{"compound": "MnCoPd2", "space_group": "Pmmm", "system": "+1.2% biaxial strain in the (100) plane", "method": "DFT (PBE)", "a-axis lattice constant [Å]": 2.747, "lattice parameter b [Å]": 3.766, "unit cell dimension c [Å]": 5.531, "density ρ [g/cm3]": 9.480, "avg. NN distance r_NN [Å]": 2.701, "shortest Mn–neighbor distance in the first coordination shell [Å]": 2.728}
{"compound": "spinel ZnCr2Se4", "method": "DFT-LDA", "mean atomic volume [Å³ per atom]": 19.7}
{"compound": "chalcopyrite CuGaSe2", "system": "(001) biaxial strain, ε = -1.6%", "method": "SevenNet-0 (machine-learned potential)", "strain energy [meV atom⁻¹]": 2.062, "mean in-plane stress σ_∥ (positive = tensile) [GPa]": -0.923}
{"compound": "orthorhombic Mo1 N2 Ti3", "space_group": "Imm2", "method": "DFT (r2SCAN)", "remark": "doubtful: it includes the strain energy of another functional's geometry", "ΔH_f [eV per atom]": -1.18}
{"compound": "orthorhombic Co2 Ni3 Si10", "space_group": "Immm", "method": "SevenNet-l3i5 (machine-learned potential)", "remark": "without LO-TO splitting", "highest optical phonon frequency at Γ [cm^-1]": 418}
{"compound": "cubic K2SnCl6", "space_group": "Fm-3m", "method": "DFT (PBEsol)", "calculated bandgap [eV]": 2.33}
{"compound": "fcc Rh", "method": "SCAN", "mean atomic volume [Å³ per atom]": 13.6, "expt.": "volume = 13.75 Å³/atom (diffraction)"}
{"compound": "Ge-III", "system": "uniaxially strained by +2.4% along [110]", "method": "DFT (PBEsol)", "strain energy [meV atom⁻¹]": 3.735, "uniaxial stress σ (positive in tension) [GPa]": 2.437}
{"compound": "trigonal Ge3 S2 Te1", "space_group": "P-3m1", "method": "PET-MAD-S 1.6 (machine-learned potential)", "bulk modulus B [GPa]": 59}
{"compound": "cubic Pt", "space_group": "Fm-3m", "method": "DFT (PBE)", "C44 [GPa]": 69.44, "isotropic Poisson ratio (VRH)": 0.391, "speed of sound (longitudinal, polycrystalline) [km s⁻¹]": 3.980, "speed of sound (shear waves, polycrystal) [km s⁻¹]": 1.682, "Debye temperature (elastic) [K]": 226.5, "expt.": "C44 = 76 GPa (fcc), Poisson's ratio = 0.396 (fcc, 298 K, annealed), longitudinal speed of sound = 3.96 km/s (298 K), transverse speed of sound = 1730 m/s (293 K), Debye temperature = 225 K"}
{"compound": "ZnCr2O4", "space_group": "I41/amd", "method": "PBE+U", "highest spin moment of any atom [μB]": 2.930}
{"compound": "Se1 Te1 Ti1", "system": "2D slab", "method": "DFT (r2SCAN)", "remark": "doubtful", "VBM depth below vacuum [eV]": 5.46}
{"compound": "tetragonal BaO2", "space_group": "I4/mmm", "method": "r²SCAN+rVV10", "polycrystalline shear modulus in the Voigt-Reuss-Hill approximation [GPa]": 41.60, "Young's modulus (Voigt–Reuss–Hill average) [GPa]": 106.7, "C11 [GPa]": 142.8, "C12 [GPa]": 76.64, "C13 [GPa]": 35.12}
{"compound": "tetragonal ordered Zr0.2Hf0.8N", "space_group": "I4/mmm", "method": "PET-OMat-S (machine-learned potential)", "mean atomic volume [Å³ per atom]": 11.7}
{"compound": "tetragonal Cu1 O6 Pb2 Tl2", "space_group": "I4/mmm", "method": "DFT-LDA", "DOS within ~0.4 eV of E_F [states/eV per atom]": 0.090}
{"compound": "rhombohedral Ga1 In1 S3", "space_group": "R32", "method": "DFT-LDA", "C33 [GPa]": 137.6, "C44 [GPa]": 22.08, "isotropic Poisson ratio (VRH)": 0.355, "speed of sound (longitudinal, polycrystalline) [km s⁻¹]": 5.238, "speed of sound (shear waves, polycrystal) [km s⁻¹]": 2.482, "Debye temperature (elastic) [K]": 308.6}
{"compound": "MoAs2", "space_group": "I4/mmm", "method": "r²SCAN+rVV10", "DOS within ~0.2 eV of E_F [states/eV per atom]": 0.660}
{"compound": "hexagonal Mo1 Se1 Te1", "space_group": "P-6m2", "system": "(0001) in-plane biaxial strain of +2%, no out-of-plane cell relaxation", "method": "PBE+D3(BJ)", "avg. NN distance r_NN [Å]": 2.639, "shortest Te–neighbor distance in the first coordination shell [Å]": 2.710, "maximum distance from Te to its first-shell neighbors [Å]": 2.710}
{"compound": "rhombohedral S1 Sb2 Se1 Te1", "space_group": "R3m", "system": "(0001) biaxial strain, ε = +1.5%", "method": "PBE+D3(BJ)", "mean atomic volume [Å³ per atom]": 27.2}
{"compound": "zincblende AlSb", "system": "(001) biaxial strain, ε = +2%", "method": "DFT (PBE)", "remark": "doubtful", "CBM effective mass [m_e]": 0.31, "expt.": "unstrained AlSb (zincblende, F-43m): electron mass = 0.39 m_e"}
{"compound": "Fe4GeSi3", "space_group": "R3", "system": "+3% biaxial strain in the (0001) plane", "method": "DFT (PBE)", "a-axis lattice constant [Å]": 6.559, "unit cell dimension c [Å]": 7.728, "density ρ [g/cm3]": 6.580, "avg. NN distance r_NN [Å]": 2.324, "shortest Si–neighbor distance in the first coordination shell [Å]": 2.328, "maximum distance from Si to its first-shell neighbors [Å]": 2.868}
{"compound": "rhombohedral C1 N1 Ti1 V1", "space_group": "R3m", "system": "uniaxially strained by -1% along [0001]", "method": "GFN1-xTB (tight binding)", "strain energy [meV atom⁻¹]": 0.790, "uniaxial stress σ (positive in tension) [GPa]": -2.664}
{"compound": "orthorhombic ordered AlP0.25As0.75", "space_group": "Amm2", "system": "(001) biaxial strain, ε = +0.75%", "method": "GFN1-xTB (tight binding)", "mean atomic volume [Å³ per atom]": 21.7}
{"compound": "monoclinic Cu3 In2 O6 Sc1", "space_group": "C2/m", "system": "(001) biaxial strain, ε = +1.2%", "method": "DFT (PBEsol)", "calculated minimum direct energy gap [eV]": 1.200}
{"compound": "monoclinic ordered Sn0.5GeSi1.5N4", "space_group": "C2", "system": "(001) in-plane biaxial strain of +2%, no out-of-plane cell relaxation", "method": "SevenNet-l3i5 (machine-learned potential)", "strain energy [meV atom⁻¹]": 13.27, "mean in-plane stress σ_∥ (positive = tensile) [GPa]": 9.042}
{"compound": "Bi1 Mn1 Sb1 Te4", "system": "2D slab", "method": "DFT (PBE)", "a-axis lattice constant [Å]": 4.304, "avg. NN distance r_NN [Å]": 2.979, "z_max − z_min of the atomic positions [Å]": 10.79}
{"compound": "orthorhombic ordered Sn0.5Ge0.5", "space_group": "Pmm2", "system": "under uniaxial strain of -3% in the [010] direction, other dimensions fixed", "method": "DFT (PBE)", "avg. NN distance r_NN [Å]": 2.629, "shortest Sn–neighbor distance in the first coordination shell [Å]": 2.649, "maximum distance from Sn to its first-shell neighbors [Å]": 2.800}
{"compound": "beta-SiBr4", "method": "r²SCAN+D3(BJ)", "harmonic mean of the directional hole effective masses [m_e]": 2.518}
{"compound": "argutite (GeO2)", "system": "(100) biaxial strain, ε = -1%", "method": "DFT (PBE)", "frequency of the lowest Γ-point optical mode (negative values denote imaginary frequencies) [cm^-1]": 153.4, "direction-averaged optical dielectric constant": 4.482, "direction-averaged n(0)": 2.117, "expt.": "unstrained GeO2 (P42/mnm): electronic permittivity = 4.1 (in the basal plane); unstrained GeO2 (tetragonal, rutile, P42/mnm): refractive index = 2.05"}
{"compound": "PbS", "space_group": "P63mc", "method": "DFT-LDA", "frequency of the lowest Γ-point optical mode (negative values denote imaginary frequencies) [cm^-1]": 36.20}
{"compound": "tetragonal ordered HgS0.8Se0.2", "space_group": "I-4m2", "method": "PET-OMAD-S (machine-learned potential)", "C44 [GPa]": 21.20, "isotropic Poisson ratio (VRH)": 0.387, "speed of sound (longitudinal, polycrystalline) [km s⁻¹]": 3.096, "speed of sound (shear waves, polycrystal) [km s⁻¹]": 1.328, "Debye temperature (elastic) [K]": 150.8}
{"compound": "tetragonal Co1 La2 O6 Sn1", "space_group": "P4/mmm", "system": "under 9 GPa", "method": "DFT (PBEsol)", "mean atomic volume [Å³ per atom]": 11.7}